Calculated properties

At the PBEsol level, cubic Rh$_2$As (Fm-3m, no. 225) shows a resistivity at 300 K of 4.4 μΩ cm.
When Ca (Fm-3m) is measured, the Young's modulus is 20.7 GPa. When Ca (fcc (A1), Fm-3m) is measured, the longitudinal speed of sound is 4180 m/s (348 K). When Ca (fcc, Fm-3m) is measured, the shear modulus is 7.5 GPa and the Poisson's ratio is 0.31 (polycrystal). According to PBEsol, hcp Ca has a mean Fermi velocity of 3.126 10⁵ m/s, a shear modulus (Hill average) of 9.59 GPa, a Young's modulus (Hill average) of 24.45 GPa, an energy relative to the fcc structure of -1.48 meV/atom, a Poisson's ratio (Hill average) of 0.275 and a longitudinal speed of sound in a polycrystal of 4.349 km/s.
In the lab, unstrained MnB (Pnma) shows a volume of 8.59 Å³/atom (300 K, diffraction). According to PBEsol, FeB-type MnB (Pnma) (+2% biaxial strain in the (100) plane) has a volume of 8.3 Å³ per atom.
At the r2SCAN level, MgScPtRh (F-43m) shows a volume of 16.0 Å³ per atom.
According to optB88-vdW, monoclinic ordered Ru$_3$Zn$_2$Si$_{0.5}$Ge$_{0.5}$ (C2/m, no. 12) (remark: doubtful: it includes the strain energy of another functional's geometry) has an energy of formation of -0.07 eV per atom.
At the r2SCAN+rVV10 level, monoclinic Mg$_4$VPAs$_6$ (Cm, no. 8) (remark: doubtful: it includes the strain energy of another functional's geometry) shows an energy of formation of -0.32 eV per atom.
According to HSE06, rhombohedral Cu$_3$S$_2$ (R32, no. 155) (lattice parameters set to Pd$_3$S$_2$ values) has a calculated band gap of 0.00 eV.
According to vdW-DF2, cubic MoV (Pm-3m, no. 221) has a density of states within about 0.2 eV of the Fermi level of 0.761 states/eV per atom and a mean Fermi velocity of 6.178 10⁵ m/s.